| Crystal | Space group | Case | Functional | Remark | Result | experiment |
|---|---|---|---|---|---|---|
| BN | F-43m | - | DFT-LDA | - | calculated smallest direct gap 8.839 eV | BN (hexagonal (layered), P63/mmc): smallest direct gap = 6.42 eV (film, 300 K, photocurrent excitation spectroscopy) |
| rhombohedral intermetallic Ta3Mo4 | #160 | - | rSCAN | - | density of states within about 0.2 eV of the Fermi level 0.503 states/eV per atom | - |
| hexagonal intermetallic Cu2Bi | #194 | on the lattice of Cu2In | HSE06 hybrid DFT | - | density of states within about 0.2 eV of the Fermi level 0.243 states/eV per atom | - |
| rhombohedral Ga7Bi3As2Sb2 | #160 | - | MS-PBEl | - | density of states within about 0.4 eV of the Fermi level 0.089 states/eV per atom | - |
| tetragonal Fe3Pd4Si (iron palladium silicide) | #139 | - | r2SCAN meta-GGA | not the ground state | volume 14 Å³ per atom | - |
| monoclinic PbAs (lead arsenide) | #12 | - | HSE06 hybrid DFT | doubtful: it includes the strain energy of another functional's geometry | formation energy 0.0 eV per atom | - |
| PtNi3Ge2 | P4mm | - | HSE06 hybrid DFT | doubtful: it includes the strain energy of another functional's geometry | formation energy -0.4 eV per atom | - |
| trigonal MgZn5Se2Te4 | #156 | +1.2% biaxial strain in the (0001) plane | PET-OMat-S (machine-learned potential) | - | volume 29 Å³ per atom | - |
| monoclinic intermetallic Mo4WAl | #12 | -1% biaxial strain in the (001) plane | HSEsol+SOC | - | density of states within about 0.2 eV of the Fermi level 0.399 states/eV per atom | - |
| rhombohedral Sc2SeTe2 | #166 | +2.4% biaxial strain in the (0001) plane | DFT-LDA | - | calculated band gap 0.2 eV | - |
| trigonal TaWZr2S8 (tantalum tungsten zirconium sulfide) | #156 | - | MS2 | - | density of states within about 0.4 eV of the Fermi level 0.337 states/eV per atom | - |
| hexagonal TiMnAs (titanium manganese arsenide) | #189 | spins up-up-down | v2-sregTM | - | spin polarisation near the Fermi level 11.71 %; largest spin moment on one atom 1.787 μB | - |